Simulation summary

As measured, unstrained InSb (zincblende, F-43m) has a band gap of 0.18 eV (298 K). When wurtzite InSb in P6_3mc ((0001) in-plane biaxial strain of -4.5%) is calculated with optB88-vdW, the calculated bandgap is 0.0 eV.
We ran DFT (PBEsol) on FeO in Cmcm (remark: doubtful: the cell's symmetry or starting geometry may have kept it from a lower structure) and found that its calculated bandgap is 0.0 eV.
When NaSr2AcTe3Se in Pm is calculated with HSE06 hybrid DFT, the calculated bandgap is 2.0 eV.
When MoS3 in P4/ncc is calculated with HSE06+D3, the calculated bandgap is 1.9 eV.
We ran HSE06 hybrid DFT on TaNbC2 in P-6m2 and found that its calculated bandgap is 0.0 eV.
When Sr2PdSe in R-3m is calculated with B1WC, the calculated bandgap is 1.2 eV.
When Mo6AlGe in Pm-3 is calculated with rSCAN, the calculated bandgap is 0.0 eV.
We ran HSE06 hybrid DFT on Sr2CuZn in R3m (+3.6% [11-20] uniaxial strain) and found that its calculated bandgap is 0.0 eV.
When InSe (P-6m2) is measured, the band gap is 1.31 eV (4 K, near-band-edge photoluminescence peak). When ε-InSe is calculated with HSEsol, the calculated bandgap is 1.0 eV.
We ran HSE12s+SOC on TaMoN2 in Pmn2_1 and found that its calculated bandgap is 0.0 eV.
We ran OFR2 on IrNi2InB in P4/mmm and found that its calculated bandgap is 0.0 eV.
We ran HSE12+SOC on MgYCuP2 in Cm and found that its calculated bandgap is 1.1 eV.
We ran HISS on MgVO3 in Cmcm (-3% [001] uniaxial strain) and found that its calculated bandgap is 5.6 eV.
We ran r2SCAN+rVV10 on CaRh2GeP in I4mm and found that its calculated bandgap is 0.0 eV.
We ran QSGW on HfVF6 in Fm-3m (on the lattice of HfNbF6) and found that its calculated bandgap is 7.5 eV.
We ran rSCAN on Ca4As2HBr in R-3m (on the lattice of Sr4As2HBr) and found that its calculated bandgap is 2.1 eV.
In the lab, unstrained MgWO4 (wolframite, P2/c) shows a band gap of 4.06 eV (direct, optical absorption). When wolframite-type MgWO4 in P2/c (+2% biaxial strain in the (001) plane) is calculated with r2SCANh, the calculated bandgap is 4.7 eV.
When MgScNO in P4/mmm (-2.4% [001] uniaxial strain) is calculated with DD-RSH-CAM, the calculated bandgap is 2.4 eV.
We ran HSE06 hybrid DFT on Cs2CoS2F in P-3m1 (+1.5% [0001] uniaxial strain) and found that its calculated bandgap is 2.2 eV.
When InGaAl2Sb4 in P-4m2 (external pressure of 3 GPa) is calculated with LAK, the calculated bandgap is 1.0 eV.
We ran LAK on Fr2RbBiH5F in I4mm and found that its calculated bandgap is 2.6 eV.
When Ni10SnSb in C2/m is calculated with PBEsol+DMFT, the calculated bandgap is 0.0 eV.
When GaSbSe in Pm is calculated with rVV10, the calculated bandgap is 0.7 eV.
When W2SO5 in P4mm (+1.5% biaxial strain in the (110) plane, other dimensions held) is calculated with HSE06 hybrid DFT, the calculated bandgap is 1.7 eV.